According to r2SCAN+rVV10, Zn4Se3S (P-43m) has a volume of 21.6 Å³ per atom.

At the r2SCAN+U level, elpasolite Rb2NaFeF6 shows a volume of 15.1 Å³ per atom. Experimentally, it has a volume of 15.15 Å³/atom (293 K, diffraction).

According to r2SCAN meta-GGA, orthorhombic La2SnTe (Cmcm) has a volume of 33.4 Å³ per atom.

According to HSE06 hybrid DFT, hexagonal LiSrP (P63/mmc) has a volume of 22.1 Å³ per atom.

According to r2SCAN+U, orthorhombic MgTi(PO4)2 (Pmc21) has a volume of 11.5 Å³ per atom.

According to r2SCAN0, monoclinic Ba15LuHf16O48 (Cm) has a volume of 14.4 Å³ per atom.

At the r2SCAN meta-GGA level, triclinic WTe7S8O32 (P1) shows a volume of 15.7 Å³ per atom.

According to r2SCAN meta-GGA, Zn17W18MoN36 (P-3m1) has a volume of 9.9 Å³ per atom.

At the r2SCAN meta-GGA level, monoclinic Mg2Ru3O8 (C2/m) shows a volume of 11.0 Å³ per atom.

According to DFT (PBEsol), monoclinic Mn16Rh15GaSi16 (Cm) has a volume of 13.2 Å³ per atom.

At the r2SCAN meta-GGA level, tetragonal ScPd5Te (P4/mmm) shows a volume of 17.4 Å³ per atom.

At the r2SCANh level, monoclinic HfTi12Sn3O32 (C2) shows a volume of 10.6 Å³ per atom.

At the r2SCAN+rVV10 level, monoclinic Ag2HgGeTe3Se (Cm) shows a volume of 29.9 Å³ per atom.

At the DFT-LDA level, orthorhombic Ca4PdCu3 (Pmm2) shows a volume of 21.6 Å³ per atom.

According to r2SCAN+rVV10, HgGa4As4S (Cm) has a volume of 23.0 Å³ per atom.

At the r2SCAN+rVV10 level, hexagonal Cu7As (P-6m2) shows a volume of 11.9 Å³ per atom.

At the r2SCAN meta-GGA level, Ti6C2N (C2/m) shows a volume of 12.9 Å³ per atom.

At the r2SCAN meta-GGA level, hexagonal Er3CuAl3Sn2 (P-62m) shows a volume of 21.2 Å³ per atom.

According to r2SCAN meta-GGA, orthorhombic ScTi63 (Fmm2) has a volume of 17.4 Å³ per atom.

At the r2SCAN+U level, cubic Y3Fe5O12 (Ia-3d) shows a volume of 11.9 Å³ per atom. As measured, it has a volume of 11.79 Å³/atom (diffraction).

According to r2SCAN meta-GGA, tetragonal BaLa2Sc2O7 (I4/mmm) has a volume of 14.5 Å³ per atom.

At the r2SCAN+D4 level, monoclinic HfTa2Te6 (C2/m) shows a volume of 28.8 Å³ per atom.

At the r2SCAN+rVV10 level, Ba8V2ON8 (P-1) (no spin) shows a volume of 20.3 Å³ per atom.

At the r2SCAN meta-GGA level, α-Zr (P63/mmc) (no spin) shows a volume of 23.5 Å³ per atom. In the lab, Zr (P63/mmc) shows a volume of 23.28 Å³/atom (diffraction).

At the r2SCAN meta-GGA level, tetragonal Ta5GaB2 (I4/mcm) shows a volume of 14.3 Å³ per atom.

At the HSE06 hybrid DFT level, La8Ga7RhO24 (P-1) shows a volume of 11.9 Å³ per atom.

According to r2SCAN meta-GGA, rhombohedral Ta2Nb2Ru (R-3m) (non-spin-polarized) has a volume of 17.0 Å³ per atom.

According to r2SCAN+U+rVV10, cubic MnCr2O4 (Fd-3m) has a volume of 10.7 Å³ per atom. As measured, it has a volume of 10.72 Å³/atom (diffraction).

According to rev-vdW-DF2, orthorhombic ScAlTe3 (Cmc21) has a volume of 31.2 Å³ per atom.

At the HSE06+D3 level, orthorhombic GeAsSe (Pnna) shows a volume of 24.0 Å³ per atom. Experiment gives it a volume of 24.94 Å³/atom (diffraction).

At the r2SCAN+rVV10 level, monoclinic Sb4Te5Se (Cm) shows a volume of 31.9 Å³ per atom.

According to r2SCAN+U, monoclinic HgNi7Al16O32 (Cm) has a volume of 9.6 Å³ per atom.